DFT results

We ran r2SCAN+D3 on Ca1 F2 (Fm-3m) and found that its bulk modulus B<sub>0</sub> is 92 GPa. As measured, it has a bulk modulus of 82 GPa. When F3 Mg1 Na1 (Pnma) is calculated with PET-MAD, Reuss's bound at 300 K, on a structure that the potential relaxed and DFT didn't, the bulk modulus B<sub>0</sub> is 72 GPa. In experiments on it, the bulk modulus is 75.7 GPa (orthorhombic perovskite, 298 K, adiabatic, isotropic average). When Ba1 Mn2 P2 (I4/mmm) is calculated with HSE06+D3, the bulk modulus B<sub>0</sub> is 59 GPa. When huntite-type GdFe<sub>3</sub>(BO<sub>3</sub>)<sub>4</sub> is calculated with RPBE, Reuss's bound, as under hydrostatic pressure, the bulk modulus B<sub>0</sub> is 136 GPa. We ran revPBE+D3 on θ-CuAl<sub>2</sub> (I4/mcm) and found that its bulk modulus B<sub>0</sub> is 118 GPa. Experiment gives it a bulk modulus of 117 GPa (powder, equation of state fit). We ran DFT-LDA on pyrochlore Y2Ti2O7 (Fd-3m) and found that its bulk modulus B<sub>0</sub> is 214 GPa. As measured, Y2Ti2O7 (Fd-3m) has a bulk modulus of 170.7 GPa (single crystal, resonant ultrasound spectroscopy). When C15 ZrCr<sub>2</sub> (Fd-3m) is calculated with optB88-vdW, the bulk modulus B<sub>0</sub> is 184 GPa. In experiments on it, the bulk modulus is 162 GPa (C15). When YAG (Y<sub>3</sub>Al<sub>5</sub>O<sub>12</sub>) (Ia-3d) is calculated with r2SCAN+rVV10, the bulk modulus B<sub>0</sub> is 191 GPa. Measurements on Y3Al5O12 (Ia-3d) find a bulk modulus of 185 GPa (garnet, single crystal). When MgAl2O4 spinel (Fd-3m) is calculated with LAK, the bulk modulus B<sub>0</sub> is 203 GPa. Experimentally, it has a bulk modulus of 196 GPa (spinel, from single-crystal elastic constants). When As1 Ce1 Rh1 (Pnma) is calculated with MS2, Reuss's bound, as under hydrostatic pressure, the bulk modulus B<sub>0</sub> is 107 GPa. Experimentally, it has a bulk modulus of 70 GPa (250 K, synchrotron powder XRD in a diamond anvil cell to 2.5 GPa). When sillenite Bi<sub>12</sub>SiO<sub>20</sub> is calculated with vdW-DF2, the bulk modulus B<sub>0</sub> is 50 GPa. In the lab, it shows a bulk modulus of 63 GPa (powder, synchrotron X-ray diffraction under pressure). When AuIn2 (Fm-3m) is calculated with r2SCAN+D3, the bulk modulus B<sub>0</sub> is 75 GPa. When Cl1 Tl1 (Pm-3m) is calculated with r2SCAN meta-GGA, the bulk modulus B<sub>0</sub> is 28 GPa. Experiment gives Cl1 Tl1 (Pm-3m) a bulk modulus of 23.63 GPa (CsCl type, single crystal, 298 K, adiabatic, ultrasonic pulse). We ran LAK on scheelite-type PbMoO<sub>4</sub> and found that its bulk modulus B<sub>0</sub> is 76 GPa. Measurements on it find a bulk modulus of 70.8 GPa (wulfenite, single crystal, 298 K, adiabatic). When zinc-blende AlAs (F-43m) is calculated with r2SCANh, the bulk modulus B<sub>0</sub> is 78 GPa. In experiments on it, the bulk modulus is 74 GPa (X-ray diffraction in a diamond anvil cell). When fluorite-type PbF<sub>2</sub> is calculated with DFT (PBEsol), the bulk modulus B<sub>0</sub> is 76 GPa. In the lab, it shows a bulk modulus of 63 GPa (at 296 K, from adiabatic elastic data).